Computed values

## Ag<sub>3</sub>IBr<sub>2</sub> (P-3m1, no. 164)
GGA-PBE results
volume per atom: 26.3 Å³/atom

## Sm-type Li
GGA-PBEsol results
volume per atom: 20.1 Å³/atom
measured: volume = 21.06 Å³/atom (20 K, diffraction)

## RuW (R-3m, no. 166)
MACE-MPA-0 (machine-learned potential) results
volume per atom: 15.1 Å³/atom

## ordered Hg<sub>0.5</sub>Zn<sub>0.5</sub>Te (P-4m2, no. 115), biaxial ε<sub>∥</sub> = +1.5%, (110) plane
GGA-PBE results
strain perpendicular to the (110) plane: -1.857 %

## PbSiCSn (P3m1, no. 156)
MACE-MPA-0 (machine-learned potential) results
volume per atom: 21.4 Å³/atom

## LuPO<sub>4</sub> (I4<sub>1</sub>/amd, no. 141), using the LaPO<sub>4</sub> cell parameters
GGA-PBE results
remark: without LO-TO splitting
ω<sub>max</sub>(Γ): 906 1/cm

## SnPbBa<sub>2</sub>O<sub>6</sub> (P4/mmm, no. 123)
MACE-MPA-0 (machine-learned potential) results
remark: without LO-TO splitting
ω<sub>max</sub>(Γ): 636 1/cm

## Mo<sub>3</sub>WS<sub>4</sub>Se<sub>4</sub> (P3m1, no. 156)
WC results
theoretical band gap: 0.53 eV

## SiGe (Pmma), -1.2% biaxial strain in the (100) plane
PET-MAD-S 1.6 (machine-learned potential) results
strain energy: 3.325 meV per atom
mean biaxial stress (tension positive): -2.061 GPa

## PbTiO2Te (I4mm), at 5 GPa
GGA-PBEsol results
density of states within about 0.2 eV of the Fermi energy: 0.271 states/eV per atom

## NbHf<sub>2</sub>TiO<sub>8</sub> (Cmm2, no. 35), +1.5% [001]/[100] shear strain
SevenNet-l3i5 (machine-learned potential) results
strain energy: 0.610 meV per atom
shearing stress: 1.068 GPa

## WHfO<sub>5</sub> (Pmn2<sub>1</sub>, no. 31), under an applied pressure of 16 GPa
r²SCAN results
CBM effective mass: 0.65 mₑ

## Cr3Si-type RhNb<sub>3</sub>, biaxial ε<sub>∥</sub> = +0.8%, (001) plane
WC results
density of states within about 0.2 eV of the Fermi energy: 0.773 states/eV per atom

## Hg3SSeTe (Imm2)
B3LYP results
theoretical minimum direct band gap: 0.363 eV

## ordered GaP<sub>0.2</sub>As<sub>0.8</sub> (I-4, no. 82), biaxially strained by +1.5% in the (001) plane, cell otherwise fixed
WC results
strain energy: 5.065 meV per atom
mean biaxial stress (tension positive): 2.352 GPa

## 3R-MoS<sub>2</sub>, under an applied pressure of 2 GPa
GW (G₀W₀@PBE) results
theoretical band gap: 0.98 eV

## ZnGePAs (I2<sub>1</sub>2<sub>1</sub>2<sub>1</sub>, no. 24)
SevenNet-l3i5 (machine-learned potential) results
volume per atom: 21.9 Å³/atom

## Li<sub>4</sub>GeCS<sub>6</sub> (Cm, no. 8)
PET-MAD-S 1.6 (machine-learned potential) results
compression modulus: 28 GPa

## Cr<sub>3</sub>MoSi<sub>4</sub> (R3, no. 146)
r²SCAN results
volume per atom: 12.5 Å³/atom

## cubic perovskite TiBaO<sub>3</sub>, biaxial ε<sub>∥</sub> = +0.75%, (110) plane
GW (G₀W₀@LDA) results
theoretical band gap: 3.05 eV
measured: unstrained TiBaO3 (Pm-3m): band gap = 3.41 eV (thermal gap from high-temperature equilibrium conductivity (above 600 C), conductivity minimum vs PO2)

## half-Heusler InLiGe
GGA-PBE results
heat of formation: -0.25 eV per atom

## ordered W<sub>0.5</sub>Mo<sub>0.5</sub>O<sub>3</sub> (Pmm2, no. 25)
GGA-PBEsol results
remark: doubtful: the gap is so narrow that the bands may be crossed or inverted
theoretical band gap: 0.13 eV

## Al<sub>2</sub>Nb<sub>3</sub>ZrC<sub>2</sub> (P3m1, no. 156), under an applied pressure of 3 GPa
MACE-MPA-0 (machine-learned potential) results
volume per atom: 15.1 Å³/atom

## SnAs2CSe5 (P3m1)
LDA results
remark: doubtful: the gap is so narrow that the bands may be crossed or inverted
theoretical band gap: 0.03 eV